Simulation summary

compound; space group; case; functional; remark; result; experiment
rhombohedral Li1 Mg2 Mn3 O8; #160; biaxial ε_∥ = -3.6%, (0001) plane; PBEsol; -; volume 9 Å³/atom; -
orthorhombic ordered Ba0.5Ca0.5TiO3; #44; biaxial ε_∥ = -1%, (001) plane; PBEsol; -; mean electron mass 0.80 m_e; -
rock-salt InSb; Fm-3m; -; r2SCAN; -; volume 28 Å³/atom; InSb (F-43m): volume = 34.12 Å³/atom (diffraction)
Al2SbCl; R-3m; -; PBEsol; -; volume 23 Å³/atom; -
tetragonal La2 Mg1 O4; #139; ε = +2.4% along [110], all other strain components zero; PBE; -; "mean distance to the nearest neighbour 2.156 Å; shortest distance from La to its first shell of neighbours 2.312 Å; longest distance from La to its first shell of neighbours 2.891 Å"; -
rhombohedral ordered Na0.5Li0.5NbO3; #146; -; PBE; -; theoretical smallest direct gap 3.209 eV; -
MoVC2; P-3m1; -; PBEsol; -; "resistivity times mean free path, ρλ (in the basal plane) 7.458 10⁻¹⁶ Ω m²; resistivity times mean free path, ρλ (along c) 7.152 10⁻¹⁶ Ω m²"; -
monoclinic O7 Sc1 Si2 Y1; #5; ordered C2 structure with 100% unlike-atom pairs; HSE06; -; theoretical band gap 6.7 eV; -
monoclinic Ge2 Pd3 Pt1 Si2; #6; -; AM05; -; volume 15 Å³/atom; -
Ti3Al5; Pmmm; -2% uniaxial strain along [100]; LDA; -; density of states within about 0.2 eV of the Fermi level 0.562 states/eV per atom; -
cubic barium titanate; #221; relaxed from Pmmm; GW (G0W0@PBE); -; theoretical smallest direct gap 3.184 eV; band gap = 3.41 eV (thermal gap from high-temperature equilibrium conductivity (above 600 C), conductivity minimum vs PO2)
chalcopyrite beryllium silicon nitride; -; -; PBEsol; -; volume 8 Å³/atom; BeSiN2 (Pna21): volume = 8.36 Å³/atom (diffraction)
trigonal Ag1 B2 C2 In1; #164; at 3 gigapascals; PBE; -; density of states within about 0.2 eV of the Fermi level 0.190 states/eV per atom; -
monoclinic Se8 Ta1 Ti1 Zr2; #12; biaxial ε_∥ = -1.5%, (100) plane; PBE+D3(BJ); -; "longest distance from Se to its first shell of neighbours 2.655 Å; strain normal to the (100) plane 0.577 %"; -
tetradymite-type Sb2SeTe2; #166; biaxial ε_∥ = +0.8%, (0001) plane; vdW-DF-C09; without LO-TO splitting; top optical phonon 176 cm-1; unstrained Sb2SeTe2 (rhombohedral tetradymite-type, R-3m): highest zone-centre phonon = 168 cm⁻¹ (300 K, polarised micro-Raman)
NaAgO2; C2/m; -; PET-OMat-S (machine-learned potential); -; lowest optical phonon at the zone centre (negative if imaginary) 117.3 cm⁻¹; -